Calculated properties

Q: What does PET-OMat-S (machine-learned potential) give for Ca3Ag3P2Sb (P-6)?
A: The stiffness matrix element C44 is 34.64 GPa, the νH is 0.263, the polycrystalline P-wave velocity is 4.392 km/s, the shear sound speed (polycrystalline) is 2.491 km/s and the Debye temperature from elastic wave velocities is 294.5 K.

Q: What does PET-OMAD-S (machine-learned potential) give for tantalum molybdenum boride (TaMo2B6) (P6/mmm)?
A: The stiffness matrix element C44 is 176.2 GPa.

Task: estimate the SevenNet-0+D3(BJ) (machine-learned potential) result for ordered AlTe0.25Se0.5S0.25 (P3m1).
Answer: stiffness matrix element C44 8.63 GPa

Task: estimate the MACE-MPA-0 (machine-learned potential) result for yttrium nickel oxide (Y2NiO4) (I4/mmm).
Answer: stiffness matrix element C44 23.28 GPa, νH 0.325, polycrystalline P-wave velocity 6.146 km/s, shear sound speed (polycrystalline) 3.133 km/s and Debye temperature from elastic wave velocities 446.2 K

Q: What does SevenNet-l3i5 (machine-learned potential) give for SnSi5Ge6 (P3m1)?
A: The stiffness matrix element C44 is 24.54 GPa, the νH is 0.309, the calculated Vickers hardness (empirical relation) is 4.504 GPa, the polycrystalline P-wave velocity is 5.104 km/s, the shear sound speed (polycrystalline) is 2.683 km/s and the Debye temperature from elastic wave velocities is 313.2 K.

Q: What does DFT (PBE) give for intermetallic Cd3In (Pm-3m) (using the Ag3In cell parameters)?
A: The stiffness matrix element C44 is 14.55 GPa, the νH is 0.418, the polycrystalline P-wave velocity is 3.981 km/s, the shear sound speed (polycrystalline) is 1.494 km/s and the Debye temperature from elastic wave velocities is 189.1 K.

Measurements on SrFeO3 (Pm-3m) find an ordered moment of 2.96 μB (for Fe, at 2 K, by neutron diffraction, on a single crystal).
Q: What does r2SCAN meta-GGA give for cubic perovskite strontium ferrate(IV) (Pm-3m)?
A: The stiffness matrix element C44 is 115.0 GPa, the largest single-site spin moment (m_max) is 3.362 μB, the νH is 0.228, the polycrystalline P-wave velocity is 7.253 km/s, the shear sound speed (polycrystalline) is 4.306 km/s and the Debye temperature from elastic wave velocities is 633.2 K.

Q: What does MACE-MPA-0 (machine-learned potential) give for ordered AuGa0.25Al1.75 (R3m)?
A: The stiffness matrix element C44 is 36.87 GPa.

Q: What does MACE-MPA-0 (machine-learned potential) give for calcium zinc oxide (CaZn3O4) (I-42m)?
A: The stiffness matrix element C44 is 44.41 GPa, the νH is 0.379, the polycrystalline P-wave velocity is 5.656 km/s, the shear sound speed (polycrystalline) is 2.499 km/s and the Debye temperature from elastic wave velocities is 351.9 K.

Task: estimate the rigid-ion Morse (force field) result for Ruddlesden–Popper Ba3Zr2O7.
Answer: stiffness matrix element C44 39.10 GPa, νH 0.282, polycrystalline P-wave velocity 6.020 km/s, shear sound speed (polycrystalline) 3.315 km/s and Debye temperature from elastic wave velocities 435.6 K

Q: What does PET-OMAD-S (machine-learned potential) give for ordered AlP0.5As0.5 (R3m)?
A: The stiffness matrix element C44 is 33.56 GPa.

Task: estimate the PET-OMat-S (machine-learned potential) result for Hg2Zn2S3Se (P3m1).
Answer: stiffness matrix element C44 19.70 GPa, νH 0.323, polycrystalline P-wave velocity 3.696 km/s, shear sound speed (polycrystalline) 1.889 km/s and Debye temperature from elastic wave velocities 217.4 K

Task: estimate the r2SCAN+D3(BJ) result for Hg2SSe (P-4m2).
Answer: stiffness matrix element C44 14.50 GPa, νH 0.404, polycrystalline P-wave velocity 3.057 km/s, shear sound speed (polycrystalline) 1.228 km/s and Debye temperature from elastic wave velocities 137.3 K

Task: estimate the PET-OMat-S (machine-learned potential) result for intermetallic Ga2AlBi3 (P63mc).
Answer: stiffness matrix element C44 16.62 GPa, νH 0.272, polycrystalline P-wave velocity 3.093 km/s, shear sound speed (polycrystalline) 1.731 km/s and Debye temperature from elastic wave velocities 177.4 K

Q: What does MACE-MPA-0 (machine-learned potential) give for Ca2AlNbO6 (P4/mmm)?
A: The stiffness matrix element C44 is 72.06 GPa.

Task: estimate the MACE-MPA-0+D3(BJ) (machine-learned potential) result for YPaO4 (I41/amd).
Answer: stiffness matrix element C44 54.33 GPa, νH 0.335, polycrystalline P-wave velocity 6.096 km/s, shear sound speed (polycrystalline) 3.035 km/s and Debye temperature from elastic wave velocities 432.0 K

Measurements on unstrained La2O3 (P-3m1) find a Debye temperature of 433 K.
Task: estimate the CHGNet 0.3.0 (machine-learned potential) result for lanthana (P-3m1) (using the Gd2O3 cell parameters).
Answer: stiffness matrix element C44 63.85 GPa, νH 0.391, polycrystalline P-wave velocity 5.840 km/s, shear sound speed (polycrystalline) 2.476 km/s and Debye temperature from elastic wave velocities 341.7 K

Q: What does MEAM (force field) give for MnCo3 (P4/mmm)?
A: The stiffness matrix element C44 is 111.1 GPa, the νH is 0.387, the polycrystalline P-wave velocity is 5.376 km/s, the shear sound speed (polycrystalline) is 2.306 km/s and the Debye temperature from elastic wave velocities is 346.9 K.

Q: What does MACE-MPA-0 (machine-learned potential) give for YSbO4 (I41/amd)?
A: The stiffness matrix element C44 is 45.65 GPa, the νH is 0.324, the polycrystalline P-wave velocity is 5.980 km/s, the shear sound speed (polycrystalline) is 3.051 km/s and the Debye temperature from elastic wave velocities is 411.1 K.

Q: What does PET-OMat-S (machine-learned potential) give for intermetallic PdMn2 (P-3m1) (remark: not the ground state)?
A: The stiffness matrix element C44 is 50.62 GPa, the νH is 0.191, the polycrystalline P-wave velocity is 4.382 km/s, the shear sound speed (polycrystalline) is 2.709 km/s and the Debye temperature from elastic wave velocities is 364.3 K.

Task: estimate the SevenNet-l3i5 (machine-learned potential) result for Mg3In2O5F2 (I4/mmm).
Answer: stiffness matrix element C44 9.41 GPa and νH 0.407

Q: What does PET-MAD-S 1.6 (machine-learned potential) give for AlB4P5 (R3m)?
A: The stiffness matrix element C44 is 92.61 GPa.

Q: What does PET-OMat-S (machine-learned potential) give for Ti4VC5 (R-3m)?
A: The stiffness matrix element C44 is 181.8 GPa, the νH is 0.226, the polycrystalline P-wave velocity is 9.762 km/s, the shear sound speed (polycrystalline) is 5.812 km/s and the Debye temperature from elastic wave velocities is 891.0 K.

Task: estimate the SevenNet-l3i5 (machine-learned potential) result for lanthanum lutetium aluminum oxide (La2LuAlO6) (R-3).
Answer: stiffness matrix element C44 51.82 GPa, νH 0.330, polycrystalline P-wave velocity 5.701 km/s, shear sound speed (polycrystalline) 2.875 km/s and Debye temperature from elastic wave velocities 409.1 K